Calculated properties

Mo₆IrAu [Pm3̄] | PET-OMAD-S (machine-learned potential) (remark: without LO-TO splitting) | top zone-centre optical mode: 242 cm⁻¹
PbYGaO₄ [I4mm] | DFT-PBEsol (remark: doubtful: it relaxed to a cell whose proportions differ from the given one's by over 8%) | mh* (harmonic average over directions): 0.745 m_0
SnGeSTe [R3m] | DFT-PBEsol | cell volume per atom: 25 Å3/atom
GeSSe [Cc] | DFT-PBEsol | mass per unit volume: 4.045 g/cm³ | nearest-neighbor distance averaged over all atoms: 2.285 Å; vs lab value: GeSSe (α): density = 4 g/cm³
AlIn₃Sb₄ [Cm] | PW91 (remark: doubtful: it includes the strain energy of another functional's geometry) | ΔHf: -0.1 eV per atom
CdHgSSe [P3m1] | DFT-PBEsol | softest optical mode frequency at q = 0 (negative if unstable): 27.82 cm⁻¹
PdFe [P4/mmm], on the lattice of NiFe | r2SCAN+rVV10 | density of states within about 0.2 eV of the Fermi energy: 0.448 states/eV per atom | average electron speed at the Fermi level: 6.572 10⁵ m/s | DOS spin polarization near EF: -47.42 % | maximum atom-resolved spin moment: 2.906 μB; vs lab value: unstrained PdFe (alloy, Fm-3m): ordered moment = 2.85 μB (for Fe)
cubic SrF2 [Fm-3m] | DFT-PBE | computed electronic band gap: 7.1 eV
ZnTe [F-43m], -1% biaxial strain in the (001) plane | DFT-PBE | cell volume per atom: 29 Å3/atom; vs lab value: unstrained ZnTe (F-43m): volume = 28.22 Å³/atom (diffraction)
HfZr₂S₆ [P3̄m1], at 2 GPa | DFT-PBE | cell volume per atom: 19 Å3/atom
InNaO [P4/mmm] | DFT-PBEsol | cell volume per atom: 17 Å3/atom
HfWO5 [I4mm], at 9 GPa | PET-MAD-S 1.6 (machine-learned potential) | cell volume per atom: 18 Å3/atom
HfGe3O8 [C2/m] | DFT-PBE | conduction-band effective mass: 0.27 m_0
TaRu₃ [Pm3̄m], +1.5% uniaxial strain along [110] | DFT-r2SCAN (remark: doubtful: the k-mesh, or the interpolation on it, may be too coarse) | nearest-neighbor distance averaged over all atoms: 2.740 Å | shortest bond length from Ru to its first coordination sphere: 2.740 Å | average strain perpendicular to the loading direction: -0.438 %
Hf₂CSi [Pmmn], at 12 GPa | DFT-PBEsol | density of states within about 0.2 eV of the Fermi energy: 0.235 states/eV per atom
Eu₂CoIn₈ [P4/mmm] | PBE+U | maximum atom-resolved spin moment: 6.730 μB
GeSi₂O₆ [C222] | DFT (LDA) | cell volume per atom: 14 Å3/atom
WSiC₂ [Cm], +0.5% uniaxial strain along [100] | DFT-r2SCAN | maximum first-shell C–neighbour separation r_max: 2.174 Å | average strain perpendicular to the loading direction: -0.141 %
TiMoC [P3m1], +2.4% biaxial strain in the (10-10) plane | PET-OMat-S (machine-learned potential) (remark: doubtful: the cells may differ in a second way, such as a distortion that only some of them made, so their differences needn't come from the stated change) | ΔE vs. the undeformed cell: 15.26 meV/atom | mean biaxial stress (tension positive): 8.315 GPa
CoMg₂ [P3̄m1] | EAM (force field) | elastic constant C44: 17.76 GPa | Poisson's ratio νH in the Hill approximation: 0.339 | speed of sound (longitudinal, polycrystalline): 5.301 km s⁻¹ | vt (polycrystal): 2.617 km s⁻¹ | ΘD (elastic): 331.8 K
CsPbIBr2 [P4/mmm] | DFT (LDA) | cell volume per atom: 41 Å3/atom
hexagonal Mg₂Ni [P6₂22], +1.2% biaxial strain in the (11-20) plane | DFT (LDA) | computed electronic band gap: 0.0 eV
trigonal Te [P3121], -2% uniaxial strain along [11-20] | PBE+D3 | ΔE vs. the undeformed cell: 1.357 meV/atom | uniaxial stress σ (positive in tension): -0.662 GPa
cubic double perovskite Ba₂BiTaO₆ | PET-MAD-S 1.6 (machine-learned potential) | speed of sound (longitudinal, polycrystalline): 5.170 km s⁻¹ | vt (polycrystal): 2.780 km s⁻¹ | ΘD (elastic): 367.6 K
AgMnAs [P4/nmm] | PET-OMat-S (machine-learned potential) | ΔHf: 0.1 eV per atom
CdMnGeO₄ [Imma], +2.4% biaxial strain in the (001) plane | DFT-PBEsol | maximum atom-resolved spin moment: 3.858 μB | ΔE vs. the undeformed cell: 6.348 meV/atom | mean biaxial stress (tension positive): 3.652 GPa
gamma TiAl | AM05 | ΔHf: -0.4 eV per atom; vs lab value: formation enthalpy = -72.7 kJ/mol
CuAl [Pm3̄m] | DFT (LDA) (remark: without LO-TO splitting) | top zone-centre optical mode: 263 cm⁻¹
BeNi [Pm3̄m], +0.8% biaxial strain in the (001) plane | LAK | cell volume per atom: 9 Å3/atom
B1 NaH, +1% biaxial strain in the (001) plane | HSE06@PBE | computed electronic band gap: 4.8 eV
ScPb₂BiO₆ [Pmm2], on the lattice of ScPb2NbO6 | DFT-r2SCAN | nearest-neighbor distance averaged over all atoms: 2.098 Å | average distance from the Bi site to its 5 nearest neighbors: 2.037 Å
trigonal Mg₃Sb₂ | DFT-PBEsol | softest optical mode frequency at q = 0 (negative if unstable): 74.39 cm⁻¹